PET-OMat-S (machine-learned potential) predicts that Al7Ni (Fm-3m) has a bulk modulus B_0 of 90 GPa. DFT-PBEsol predicts that Sr3Ca3SnS8 (R-3m) has a c13 of 33.16 GPa, a c33 of 88.00 GPa, a c44 of 37.31 GPa, a Poisson's ratio (Voigt–Reuss–Hill average) of 0.243, an aggregate compressional wave velocity V_P of 5.281 km/s and a v_t (polycrystal) of 3.077 km/s. r2SCAN+rVV10 gives FeAlB2O6 (R-3) (remark: not the ground state) a net spin moment of 0.5 μB per atom. PET-OMAD-S (machine-learned potential) predicts that InAlO3 (R3c) has an atomic volume of 10 Å³ per atom. PET-OMat-S (machine-learned potential) predicts that Zn2Na2PAs (P-6m2) has a formation energy per atom of -0.4 eV per atom. DFT-HSE06 gives Y2NaCsSe4 (P-6m2) an atomic volume of 29 Å³ per atom. PET-OMat-S (machine-learned potential) predicts that Sc4In3N7 (R-3m) has an arithmetic mean of the Voigt and Reuss shear moduli of 116.3 GPa, an isotropic Young's modulus in the Voigt–Reuss–Hill (VRH) scheme of 286.9 GPa, a c11 of 354.0 GPa, a c12 of 100.1 GPa, a c13 of 86.22 GPa and a c33 of 361.2 GPa. DFT-r2SCAN predicts that CdMg5Te6 (P31m) has a lowest ω_opt(Γ) (< 0 if imaginary) of 38.38 1/cm, a mean electronic dielectric constant ε_∞ of 5.270, an orientationally averaged refractive index in the long-wavelength limit of 2.296 and an optical birefringence (extraordinary minus ordinary) of 0.019. DD-PBE0 predicts that PtAgRbF6 (P312) has a computed minimum direct energy gap of 7.134 eV. DFT-r2SCAN predicts that CsNaAg2Se2 (P-3m1) has a directional harmonic mean hole mass ⟨1/m_h*⟩⁻¹ of 0.190 mₑ. DFT-r2SCAN predicts that Ti7NbC4 (R3m) has a DOS within ~0.4 eV of E_F of 0.549 states/eV per atom. DFT-PBEsol predicts that Mo2ZrCN2 (I4mm) has a ρ_0λ along c of 29.20 10⁻¹⁶ Ω m². PBEsol+DMFT predicts that BiNi4In4Sb3 (P-43m) has a largest local d moment surviving at long times in the paramagnet of 0.047 Bohr magnetons, a largest equal-time local magnetic moment of any d shell of 0.938 Bohr magnetons and an effective mass enhancement of 1.172. PET-OMat-S (machine-learned potential) predicts that ordered Ta0.5Nb2.5Ru (I4/mmm) has an atomic volume of 17 Å³ per atom. MS-B86bl predicts that In2Pd3Zn (P4/mmm) has a computed band-gap energy of 0.0 eV. DFT-PBEsol predicts that ordered Sn0.25Ge0.125Si0.625 (Pmm2) has an arithmetic mean of the Voigt and Reuss shear moduli of 45.09 GPa, an isotropic Young's modulus in the Voigt–Reuss–Hill (VRH) scheme of 112.2 GPa, a Poisson's ratio (Voigt–Reuss–Hill average) of 0.244, a Vickers hardness predicted by an empirical model of 6.808 GPa, an aggregate compressional wave velocity V_P of 5.793 km/s and a v_t (polycrystal) of 3.370 km/s. DFT-r2SCAN predicts that InTi3 (Pmmn) has an electron-phonon mass enhancement parameter λ of 0.389 and a mean free path l_e of conduction electrons at 300 K of 2.982 nm. DFT-HSE06 gives AlMn2 (Fmmm) a computed band-gap energy of 0.0 eV. r2SCAN+D3(BJ) predicts that thorium nitride iodide (ThNI) (P4/nmm) has an atomic volume of 26 Å³ per atom. PET-OMat-S (machine-learned potential) gives Y3Au3Ag3AlGa2 (Imm2) a maximum zone-centre phonon frequency ω_max of the modelled cell of 208.7 1/cm. PET-OMAD-S (machine-learned potential) gives Ti4Zr4SiGe3 (I4mm) an atomic volume of 18 Å³ per atom. DFT-r2SCAN predicts that AgSi (P21/m) has a mean Ag-site bond distance (CN = 6) of 2.827 Å. DFT-r2SCAN predicts that alpha-lithium oxide (+2.4% biaxial strain parallel to (110), zero out-of-plane strain) (remark: without LO-TO splitting) has an ω_max(Γ) of 528 1/cm. When unstrained Li2O (antifluorite, Fm-3m) is measured, the highest zone-centre phonon is 520 cm⁻¹ (powder, Raman spectroscopy). DFT-HSE06 gives InAl3P2Sb2 (Cm) (+2% biaxial strain in the (001) plane) a lowest ω_opt(Γ) (< 0 if imaginary) of 59.56 1/cm. DFT-HSE06 predicts that La3P2O (Immm) has a bulk modulus B_0 of 86 GPa. r2SCAN0+SOC gives Ru3Ti2P2 (R3m) an atomic volume of 14 Å³ per atom. PET-OMat-S (machine-learned potential) gives CuCsS (Cmcm) a formation energy per atom of -0.8 eV per atom. DFT-r2SCAN predicts that PbMgSe2 (P-3m1) has a directional harmonic mean hole mass ⟨1/m_h*⟩⁻¹ of 0.290 mₑ. r2SCAN+SOC gives Ti5MoN6 (P4/mmm) a DOS within ~0.4 eV of E_F of 0.470 states/eV per atom. DFT-PBEsol gives palladium monosilicide (PdSi) (P4/nmm) a c13 of 126.3 GPa, a c33 of 352.3 GPa, a c44 of 86.75 GPa and a Poisson's ratio (Voigt–Reuss–Hill average) of 0.355. DFT-PBEsol gives TiWSiGe (Pmm2) a Debye temperature from elastic constants of 373.5 K. TASK gives ThLi2GeSe2S2 (P2/m) a computed band-gap energy of 1.8 eV.